First-principles data

Al4 Fe1 Sc2 Si2 (I4/mmm, #139); vdW-DF-cx; formation enthalpy -0.54 eV/atom
InAl5As3P3 (P3m1), at 1.5 GPa; HSE06 hybrid DFT; volume 22.1 A^3/atom
LaP2 (Fm-3m); GGA-PBEsol; volume 25.1 A^3/atom; vs measured: LaP2 (Cc): volume = 22.77 Å³/atom (diffraction)
C1 Cl1 N1 (P4/nmm, #129); PET-MAD-S 1.6+D3(BJ) (machine-learned potential); volume 20.7 A^3/atom; vs measured: C1 Cl1 N1 (Pmmn): volume = 21.63 Å³/atom (diffraction)